According to DFT-r2SCAN, WTiCN (R3m, no. 160) has a heat of formation of -0.79 eV per atom.

At the DFT-r2SCAN level, MgTe (Fm-3m) shows a V/N of 26.3 A^3/atom. Experiment gives MgTe (P63mc) a volume of 33.00 Å³/atom (diffraction).